| crystal | symmetry | system | experiment | functional | remark | theoretical smallest direct gap [eV] |
|---|---|---|---|---|---|---|
| monoclinic Y5ScN6 | C2/m | (010) surface, 5.1 Å slab | - | HSE | doubtful: the k-mesh, or the interpolation on it, may be too coarse | 0.250 |
| monoclinic V2O5 (vanadium(V) oxide) | C2/m | - | V2O5 (Pmmn): smallest direct gap 2.3 eV (powder, diffuse reflectance) | rVV10 | doubtful: it relaxed to a cell whose proportions differ from the given one's by over 8% | 1.692 |
| monoclinic Rb2TeO2F4 | C2/m | - | - | HISS | - | 6.244 |
| monoclinic In8TeS2Se5 | Pm | - | - | r²SCAN+D3(BJ) | - | 0.910 |
| monoclinic Ba2SrAl2As4 | C2/m | (010) surface, 6.2 Å slab | - | HSE | - | 0.827 |
| Ag2PdSnF8 | P-1 | (110) surface, 7.5 Å film | - | HSE | - | 3.117 |
| hexagonal AcAt3 | P63/m | (0001) surface, 4.9 Å slab | - | r²SCAN | - | 3.683 |
| tetragonal AgZnVO4 | I-4 | (100) surface, 12.6 Å slab | - | DFT-LDA | - | 2.238 |